{"compound": "CaV2O6", "space_group": "C2/m", "method": "GGA-PBEsol", "remark": "doubtful", "lattice constant a [Å]": 10.57, "experimental value": "a = 10.049, b = 3.671, c = 7.033 Å (powder XRD, on the paper's own axes)"}
{"compound": "orthorhombic TaVIr2O8", "space_group": "Immm, No. 71", "system": "(001)-plane biaxial strain: +1%", "method": "r²SCAN", "lattice constant a [Å]": 6.247, "lattice constant b [Å]": 6.510, "lattice constant c [Å]": 6.476, "density [g/cm³]": 9.386, "mean distance to the nearest neighbour [Å]": 1.983, "shortest distance from Ir to its first shell of neighbours [Å]": 1.993}
{"compound": "Hf2PbC MAX phase", "system": "(0001)-plane biaxial strain: -1.5%", "method": "r²SCAN", "lattice constant a [Å]": 3.320, "lattice constant c [Å]": 14.74, "density [g/cm³]": 13.60, "mean distance to the nearest neighbour [Å]": 2.483, "shortest distance from C to its first shell of neighbours [Å]": 2.268, "longest distance from C to its first shell of neighbours [Å]": 2.268, "experimental value": "unstrained Hf2PbC (P63/mmc): a = 3.358 Å (powder)"}
{"compound": "cassiterite (SnO2)", "system": "(110)-plane biaxial strain: +1.2%", "method": "r²SCAN", "lattice constant a [Å]": 4.784, "lattice constant c [Å]": 3.246, "density [g/cm³]": 6.737, "mean distance to the nearest neighbour [Å]": 2.072, "shortest distance from O to its first shell of neighbours [Å]": 2.058, "longest distance from O to its first shell of neighbours [Å]": 2.093, "experimental value": "unstrained SnO2 (P42/mnm): density = 6.99 g/cm³; unstrained SnO2 (tetragonal, P42/mnm): a = 4.737, c = 3.186 Å"}